DFT-r2SCAN predicts that Ga2AlInO6 (Cm) has a conduction-band effective mass of 0.27 m0.
DFT-PBEsol gives the (110) surface of CoNiSi2 (Pmm2, #25) (6.5 Å film) a mean nearest-neighbour distance of 2.292 Å, a film thickness measured between the outermost atomic centers of 4.403 Å and a minimum distance between any two atoms of 2.212 Å.
DFT-r2SCAN gives the V_O× defect (site 2 of 4) in ZrHf3O8 (P2/m, #10) (24-atom cell, from the pure elements) (remark: doubtful) a formation energy of 7.42 eV.
PBE+D3(BJ) gives a neutral Pt vacancy (site 3 of 3) in TaPt3SSe7 (P3m1) (36-atom cell) an average DOS within approximately ±0.4 eV of the Fermi level of 0.473 states/eV per atom.
DFT-PBE predicts that the Si_Ga defect (next to 3 As and 1 Sb) in Ga2AsSb (P3m1, #156) (1 in 18) has an a of 4.233 Å, a unit-cell parameter c of 6.928 Å, a mean dopant–neighbour distance over the 4 closest atoms of 2.513 Å and a relative change in mean atomic volume of -0.013 %.
DFT-PBE predicts that the (110) surface of Ga2SbBi (I-42d, #122) (8.9 Å film) has a mean nearest-neighbour distance of 2.707 Å, a film thickness measured between the outermost atomic centers of 7.325 Å and a minimum distance between any two atoms of 2.679 Å.
DFT-PBEsol gives YNbO4 (yttrium orthoniobate) (P21, #4) a conduction-band effective mass of 1.90 m0.
PET-MAD-S 1.6 (machine-learned potential) gives the (010) surface of SnGeSi4 (Imm2, #44) (6.0 Å film, hydrogen-capped) an E_surf with the bulk solid and H2 molecules as reference states of 0.244 J/m².
B3LYP predicts that the P_N defect (site 1 of 4) in InGa3N4 (P3m1, #156) (1 in 16) has a calculated widest gap in the density of states around E_F of 1.147 eV and a calculated occupied-unoccupied gap of 1.147 eV. In experiments on In0.25Ga0.75N (alloy, wurtzite, P63mc), the band gap is 2.71 eV (film, spectroscopic ellipsometry).
PBE+D3 gives the (11-20) surface of InBPSb (P3m1, #156) (3.9 Å film) (remark: doubtful: it includes the strain energy of another functional's geometry) a surface energy of 0.58 J/m².
GFN1-xTB (tight binding) gives a 2D form of ZrS2 (zirconium disulphide) a conduction-band effective mass of 1.35 m0.
DFT-PBE predicts that the (100) surface of Mg6SiSnGe (Imm2) (4.6 Å film) has a surface energy of 0.61 J/m².
MACE-MPA-0 (machine-learned potential) predicts that ScGa2AlO6 (R3, #146) has a second-order elastic constant C44 of 77.88 GPa, a largest normal-mode wavenumber at the simulation cell's Brillouin-zone center of 657.0 cm-1 and an alloy formation enthalpy from the R3 parent compounds Sc3AlO6 and Ga3AlO6 of 19.13 meV/atom.
MS2 gives Nb2CSn MAX phase (P63/mmc) an average DOS within approximately ±0.4 eV of the Fermi level of 0.470 states/eV per atom.
DFT-PBE gives a neutral Cu vacancy in B2 PdCu (Pm-3m) (32-atom cell) (remark: doubtful) an average DOS within approximately ±0.4 eV of the Fermi level of 0.731 states/eV per atom.
DFT-PBEsol gives a (001) film of MgS (about 10 Å thick, with Cd for the outermost Mg) an E_vac − E_CBM of 4.56 eV.
AM05 gives the V_Si× defect (site 2 of 2) in α-trisilicon tetranitride (28-atom cell) a net spin magnetisation per cell of 4 Bohr magnetons and a maximum site-projected spin moment of 0.568 Bohr magnetons.
DFT-PBE gives the P_In× defect in InBP2 (R3m, #160) (28-atom cell) an average DOS within approximately ±0.4 eV of the Fermi level of 0.064 states/eV per atom.
DFT-PBE gives lanarkite (Pb2SO5) a direction-averaged hole mass m_h (harmonic mean) of 1.980 m0.
DFT (LDA) gives the (11-20) surface of GaAl3Sb4 (R3m) (11.0 Å film) a calculated energy gap of 0.58 eV.
DFT-PBE gives the (10-10) surface of Ti2VCN2 (P-3m1) (10.4 Å film) (remark: doubtful) an E_vac − E_F of 3.77 eV.
GW (G₀W₀@PBE) gives InGaTe5 (I-4, #82) a calculated energy gap of 1.25 eV.
PBE0@PBE gives tetragonal gamma-lithium aluminium oxide a calculated energy gap of 7.21 eV.
DFT-PBE predicts that the (100) surface of HfZrO4 (I-4m2) (8.0 Å film) has a calculated energy gap of 3.98 eV.